compound  symmetry  system  lab value  functional  remark  result
L12 MnNi3  Pm-3m, cubic  -  saturation moment per atom 1.015 μB (ordered, annealed 3 weeks at 470 C, extrapolated to infinite field and 0 K, specific magnetization)  PBE  -  magnetic moment 1.18 μB/atom
Bi2SbS3  P-3m1, trigonal  under 2 GPa pressure  -  WC  doubtful  density of states at the Fermi level 0.494 states/eV per atom
C15 HfZn2  Fd-3m  -  -  PET-OMat-S (machine-learned potential)  -  bulk modulus 110 GPa
ordered Ga1.5Al0.5O3  R3, rhombohedral  biaxially strained by +1.5% in the (0001) plane  -  PBE  -  strain normal to the (0001) plane -0.943 %
W4N3  I4/mmm, tetragonal  -  -  PET-OMAD-S (machine-learned potential)  -  lowest optical phonon at the zone centre (negative if imaginary) -190.9 cm⁻¹
Cu2InGaO4  P-3m1  +3.38% shear strain between [1-100] and [0001]  -  r²SCAN  -  calculated band gap 0.75 eV
paraelectric hexagonal yttrium manganite  P6_3/mmc, hexagonal  -  YMnO3 (hexagonal, P63cm): saturation moment per atom 0.04 μB (in a saturating field, average per Mn over oxygen-deficient strained film on Al2O3 with coexisting ferromagnetic and antiferromagnetic regions, SQUID magnetometry)  revTPSS  -  magnetic moment 0.80 μB/atom
HP3-silicon disulfide  -  ε_[100] = -3%, uniaxial  unstrained SiS2 (bulk chain structure of edge-sharing tetrahedra, Ibam): highest zone-centre phonon 630 cm⁻¹ (Raman)  PBE  without LO-TO splitting  highest zone-center phonon 531 cm-1